Calculated properties

| compound | space group | case | functional | remark | result | experimental value |
|---|---|---|---|---|---|---|
| Nb2MoO8 | Cmm2, No. 35 | - | DFT-PBEsol | - | extinction coefficient at 193 nm 0.955 | - |
| ordered Rb1.5K0.5ZnPb | Pm, No. 6 | (001) plane strained biaxially by -0.75% | CAM-B3LYP | - | calculated band gap 2.50 eV | - |
| Ag2HgSiS4 | Pmn21, No. 31 | - | MACE-MPA-0 (machine-learned potential) | - | shear modulus (Hill average) 14.24 GPa; Young's modulus (Hill average) 39.01 GPa; Poisson's ratio (Hill average) 0.370; longitudinal speed of sound in a polycrystal 3.666 km/s; transverse speed of sound in a polycrystal 1.666 km/s; elastic Debye temperature 196.2 K | - |
| Au2AgCu2In2 | C2/m | - | DFT (r2SCAN) | - | volume 17.1 Å³ per atom | - |
| V11Co | Immm, No. 71 | +1.2% [001] uniaxial strain | PBEsol+DMFT | - | largest lasting moment of a d shell in the paramagnet 0.291 μB; largest instantaneous moment of a d shell 1.914 μB; mass enhancement of the quasiparticles 1.315 | - |
| HfAsO4F | C2/m | - | SevenNet-0 (machine-learned potential) | - | lowest optical phonon at the zone centre (negative if imaginary) 78.26 cm⁻¹ | - |
| MnPb4 | Fmmm | +2% biaxial strain in the (001) plane | CHGNet 0.3.0 (machine-learned potential) | not the ground state | energy relative to the unstrained cell 2.480 meV/atom; mean in-plane stress, positive in tension 0.573 GPa | - |
| AsFI2 | Cm, No. 8 | - | rev-vdW-DF2 | doubtful | lattice constant b 13.77 Å | - |
| SrPdGa | P-62m | - | PET-OMat-S (machine-learned potential) | without LO-TO splitting | highest zone-center phonon 160 cm⁻¹ | - |
| KLiIrCl6 | P312, No. 149 | - | DFT (LDA) | doubtful: it includes the strain energy of another functional's geometry | formation energy -1.37 eV per atom | - |
| AuPd2AgSn2 | P3m1, No. 156 | - | AM05 | - | formation energy -0.28 eV per atom | - |
| Ti4CrPt3 | P4/mmm, No. 123 | with the lattice vectors of Ti4CrNi3 | DFT (r2SCAN) | - | density of states within about 0.2 eV of the Fermi level 0.935 states/eV per atom | - |
| Mn2Fe3Tl4 | P-3m1, No. 164 | at p = 12 GPa | DFT (r2SCAN) | - | density of states within about 0.2 eV of the Fermi level 0.517 states/eV per atom; spin polarisation near the Fermi level -40.78 %; largest spin moment on one atom 3.699 μB | - |
| Ga4Al4P5As3 | Pmm2 | - | SevenNet-0 (machine-learned potential) | without LO-TO splitting | highest zone-center phonon 394 cm⁻¹ | - |
| ordered BBr1.5I1.5 | Pm, No. 6 | at p = 4 GPa | r²SCAN+D3(BJ) | - | calculated smallest direct gap 2.831 eV | - |
| LaY5Bi6 | C2/m, No. 12 | uniaxially strained by -2.4% along [100], zero transverse strain | DFT-PBEsol | - | density of states within about 0.4 eV of the Fermi level 0.181 states/eV per atom; energy relative to the unstrained cell 5.822 meV/atom; uniaxial stress, positive in tension -2.517 GPa | - |
| C4H12F4O2Se2Sn2 | P-1, No. 2 | at p = 0.5 GPa | rVV10 | - | hole mass (harmonic mean over directions) 2.413 m_e | - |
| ZrTi2W | P4/mmm, No. 123 | - | DFT (r2SCAN) | - | calculated band gap 0.00 eV | - |
| C2N2O6S2 | C2/c, No. 15 | - | HSE06+D3(BJ) | - | lowest optical phonon at the zone centre (negative if imaginary) 44.36 cm⁻¹ | - |
| TiAu2 | I4/mmm | +0.75% biaxial strain in the (110) plane | MACE-MPA-0 (machine-learned potential) | - | volume 17.4 Å³ per atom | unstrained TiAu2 (I4/mmm): volume 16.74 Å³/atom (diffraction) |
| TiSn2S5Se | Cm, No. 8 | - | HSE06+D3 | doubtful | hole mass (harmonic mean over directions) 0.420 m_e | - |
| ordered Sn2CTe0.5Se0.5 | P-6m2, No. 187 | - | DFT (r2SCAN) | - | lattice constant a 3.745 Å; lattice constant c 13.39 Å; density 7.205 g/cm³; mean distance to the nearest neighbour 2.629 Å | - |
| Ca4RhIn3 | Pmm2, No. 25 | - | SevenNet-l3i5 (machine-learned potential) | - | formation energy -0.45 eV per atom | - |
| Sc4RuAg3 | P4/mmm, No. 123 | - | PET-OMat-S (machine-learned potential) | - | bulk modulus 89 GPa | - |